AuAg2S2 in I4/mmm
functional: r2SCAN+rVV10
near-Fermi-level density of states (DOS, window half-width ≈ 0.2 eV): 0.200 states/eV per atom

cubic CsHgCl3 in Pm-3m
functional: DFT-PBEsol
atomic volume: 29 A^3/atom
measured: volume 32.20 Å³/atom (diffraction)

Sr3Au6Zn3AlGa2 in F222, biaxial ε_∥ = -1%, (010) plane
functional: DFT-r2SCAN
atomic volume: 21 A^3/atom

C6H12N2O8 in P-1, 2 GPa
functional: r2SCAN+D3(BJ)
atomic volume: 8 A^3/atom
measured: C6H12N2O8 (P-1) at ambient pressure: volume 8.99 Å³/atom (120 K, diffraction)